Calculated properties

With r²SCAN+U, we obtain for Sr9Ni7O21 (space group R-3c) (remark: the magnetic order is undecided) a largest site-resolved magnetic moment of 1.68 μ_B, a μ_0M_s of 0.00 T and a magnetic energy difference ΔE = E_other − EFM (lowest-energy other order) of 0.0 meV per magnetic atom.

Calculations on sarcopside-type Ni3(PO4)2 (space group P21/c) with r²SCAN+U (remark: the magnetic order is undecided) yield a largest site-resolved magnetic moment of 1.72 μ_B, a μ_0M_s of 0.17 T and a magnetic energy difference ΔE = E_other − EFM (lowest-energy other order) of -5 meV per magnetic atom.

Calculations on YTi2Al4 (space group I4/mmm) with r2SCAN yield a largest site-resolved magnetic moment of 0.67 μ_B, a μ_0M_s of 0.00 T, an absolute spin polarisation at the Fermi level of 0.00 % and a magnetic energy difference ΔE = E_other − EFM (lowest-energy other order) of -12 meV per magnetic atom.

Calculations on Mn8Ge (space group I4/mmm) with PBEsol yield a largest site-resolved magnetic moment of 1.37 μ_B, a μ_0M_s of 0.00 T, an absolute spin polarisation at the Fermi level of 0.00 % and a magnetic energy difference ΔE = E_other − EFM (lowest-energy other order) of -19 meV per magnetic atom.

With r2SCAN, we obtain for Sc2CoIn (space group P4/mmm) (remark: the magnetic order is undecided) a largest site-resolved magnetic moment of 1.58 μ_B, a μ_0M_s of 0.15 T, an absolute spin polarisation at the Fermi level of 9 % and a magnetic energy difference ΔE = E_other − EFM (lowest-energy other order) of 3 meV per magnetic atom.

With r2SCAN, we obtain for Mg5NiPt6 (space group Immm) (remark: the magnetic order is undecided) a largest site-resolved magnetic moment of 0.90 μ_B, a μ_0M_s of 0.00 T, an absolute spin polarisation at the Fermi level of 0.00 % and a magnetic energy difference ΔE = E_other − EFM (lowest-energy other order) of -3 meV per magnetic atom.

Calculations on BiMnVO5 (space group P-1) with r²SCAN+U yield a largest site-resolved magnetic moment of 4.16 μ_B, a μ_0M_s of 0.00 T and a magnetic energy difference ΔE = E_other − EFM (lowest-energy other order) of -1 meV per magnetic atom.

Experimentally, UIrGe (Pnma) has an ordered moment of 0.36 μB (TiNiSi type, single crystal, for U, 1.8 K, neutron diffraction). With r2SCAN, we obtain for UIrGe (space group Pnma) a largest site-resolved magnetic moment of 1.94 μ_B, a μ_0M_s of 0.00 T, an absolute spin polarisation at the Fermi level of 0.00 % and a magnetic energy difference ΔE = E_other − EFM (lowest-energy other order) of -48 meV per magnetic atom.

With r²SCAN+rVV10, we obtain for Zr4Co2In5 (space group P2/m) a largest site-resolved magnetic moment of 1.05 μ_B, a μ_0M_s of 0.00 T, an absolute spin polarisation at the Fermi level of 0.00 % and a magnetic energy difference ΔE = E_other − EFM (lowest-energy other order) of -34 meV per magnetic atom.

Calculations on Ag2ZrF7 (space group C2/c) with r²SCAN+rVV10 (remark: the magnetic order is undecided) yield a largest site-resolved magnetic moment of 0.32 μ_B, a μ_0M_s of 0.10 T and a magnetic energy difference ΔE = E_other − EFM (lowest-energy other order) of 0.0 meV per magnetic atom.

With r²SCAN+rVV10, we obtain for Na2ReBr6 (space group R-3) a largest site-resolved magnetic moment of 2.00 μ_B, a μ_0M_s of 0.00 T and a magnetic energy difference ΔE = E_other − EFM (lowest-energy other order) of -9 meV per magnetic atom.

Calculations on CdMnAl4S8 (space group P-4) with r²SCAN+rVV10 yield a largest site-resolved magnetic moment of 4.23 μ_B, a μ_0M_s of 0.00 T and a magnetic energy difference ΔE = E_other − EFM (lowest-energy other order) of -3 meV per magnetic atom.

Calculations on Ba4OF3 (space group R-3m) with r2SCAN yield a largest site-resolved magnetic moment of 0.12 μ_B, a μ_0M_s of 0.00 T and an absolute spin polarisation at the Fermi level of 0.00 %.

With r2SCAN, we obtain for La3BeCrS7 (space group P63) a largest site-resolved magnetic moment of 2.66 μ_B, a μ_0M_s of 0.00 T and a magnetic energy difference ΔE = E_other − EFM (lowest-energy other order) of -60 meV per magnetic atom.

With r2SCAN, we obtain for VAl (space group P4/mmm) a largest site-resolved magnetic moment of 1.74 μ_B, a μ_0M_s of 0.00 T, an absolute spin polarisation at the Fermi level of 0.00 % and a magnetic energy difference ΔE = E_other − EFM (lowest-energy other order) of -45 meV per magnetic atom.

Calculations on La3ZnSn2 (space group Cmcm) with r²SCAN+rVV10 yield a largest site-resolved magnetic moment of 0.16 μ_B, a μ_0M_s of 0.09 T, an absolute spin polarisation at the Fermi level of 25 % and a magnetic energy difference ΔE = E_other − EFM (lowest-energy other order) of 4 meV per magnetic atom.

Calculations on La4Bi2Te (space group I4/mmm) with r²SCAN+rVV10 (remark: the magnetic order is undecided) yield a largest site-resolved magnetic moment of 0.15 μ_B, a μ_0M_s of 0.01 T, an absolute spin polarisation at the Fermi level of 8 % and a magnetic energy difference ΔE = E_other − EFM (lowest-energy other order) of 1 meV per magnetic atom.

Calculations on GdMgScO4 (space group Pnma) with r2SCAN (remark: the magnetic order is undecided) yield a largest site-resolved magnetic moment of 6.87 μ_B, a μ_0M_s of 0.00 T and a magnetic energy difference ΔE = E_other − EFM (lowest-energy other order) of 0.0 meV per magnetic atom.

With r2SCAN, we obtain for Ce6NbO12 (space group R-3) (remark: the magnetic order is undecided) a largest site-resolved magnetic moment of 0.77 μ_B, a μ_0M_s of 0.20 T, an absolute spin polarisation at the Fermi level of 100 % and a magnetic energy difference ΔE = E_other − EFM (lowest-energy other order) of 2 meV per magnetic atom.

Measurements on Co2FeGe (Fm-3m) find a saturation moment per atom of 1.498 μB (polycrystal, saturation magnetization). Calculations on Heusler Co2FeGe (space group Fm-3m) with r2SCAN yield a largest site-resolved magnetic moment of 3.12 μ_B, a μ_0M_s of 1.51 T and an absolute spin polarisation at the Fermi level of 100 %.

As measured, CoCr2O4 (Fd-3m) has a saturation moment per atom of 0.0257 μB (spinel, 4 K). With r²SCAN+U, we obtain for spinel CoCr2O4 a largest site-resolved magnetic moment of 2.48 μ_B, a μ_0M_s of 0.48 T and a magnetic energy difference ΔE = E_other − EFM (lowest-energy other order) of -50 meV per magnetic atom.

Calculations on Y5Ir2O12 (space group C2/m) with r2SCAN yield a largest site-resolved magnetic moment of 0.62 μ_B, a μ_0M_s of 0.00 T and a magnetic energy difference ΔE = E_other − EFM (lowest-energy other order) of -3 meV per magnetic atom.

With r2SCAN, we obtain for Y3GaO (space group Pnma) a largest site-resolved magnetic moment of 0.14 μ_B, a μ_0M_s of 0.14 T and an absolute spin polarisation at the Fermi level of 28 %.

Calculations on CrAsS3 (space group P-1) with r²SCAN+rVV10 (remark: the magnetic order is undecided) yield a largest site-resolved magnetic moment of 2.70 μ_B, a μ_0M_s of 0.35 T and a magnetic energy difference ΔE = E_other − EFM (lowest-energy other order) of 0.0 meV per magnetic atom.

Calculations on Sc2BiO (space group P4/nmm) with r2SCAN yield a largest site-resolved magnetic moment of 0.65 μ_B, a μ_0M_s of 0.14 T, an absolute spin polarisation at the Fermi level of 82 % and a magnetic energy difference ΔE = E_other − EFM (lowest-energy other order) of 7 meV per magnetic atom.

With r²SCAN+rVV10, we obtain for Tm13In2 (space group P-1) (remark: 4f moments left out; the magnetic order is undecided) a largest site-resolved magnetic moment of 0.19 μ_B, a μ_0M_s of 0.00 T, an absolute spin polarisation at the Fermi level of 0.00 % and a magnetic energy difference ΔE = E_other − EFM (lowest-energy other order) of -3 meV per magnetic atom.

Calculations on NaNi3O6 (space group C2/m) with r2SCAN (remark: the magnetic order is undecided) yield a largest site-resolved magnetic moment of 0.81 μ_B, a μ_0M_s of 0.00 T and a magnetic energy difference ΔE = E_other − EFM (lowest-energy other order) of -1 meV per magnetic atom.

Calculations on Mn3Ge2 (space group R-3m) with r2SCAN yield a largest site-resolved magnetic moment of 3.21 μ_B, a μ_0M_s of 0.00 T, an absolute spin polarisation at the Fermi level of 0.00 % and a magnetic energy difference ΔE = E_other − EFM (lowest-energy other order) of -96 meV per magnetic atom.

Calculations on ErLuIn (space group P63/mmc) with r2SCAN (remark: 4f moments left out; the magnetic order is undecided) yield a largest site-resolved magnetic moment of 0.15 μ_B, a μ_0M_s of 0.06 T, an absolute spin polarisation at the Fermi level of 40 % and a magnetic energy difference ΔE = E_other − EFM (lowest-energy other order) of 1 meV per magnetic atom.

With r2SCAN, we obtain for Sc2IrO6 (space group P321) a largest site-resolved magnetic moment of 1.14 μ_B, a μ_0M_s of 0.00 T and a magnetic energy difference ΔE = E_other − EFM (lowest-energy other order) of -54 meV per magnetic atom.

Calculations on Mg3TcN4 (space group P2/c) with r2SCAN yield a largest site-resolved magnetic moment of 0.63 μ_B, a μ_0M_s of 0.14 T, an absolute spin polarisation at the Fermi level of 100 % and a magnetic energy difference ΔE = E_other − EFM (lowest-energy other order) of 16 meV per magnetic atom.

With r2SCAN, we obtain for Ta2MnAl3 (space group R-3m) a largest site-resolved magnetic moment of 2.91 μ_B, a μ_0M_s of 0.00 T, an absolute spin polarisation at the Fermi level of 0.00 % and a magnetic energy difference ΔE = E_other − EFM (lowest-energy other order) of -13 meV per magnetic atom.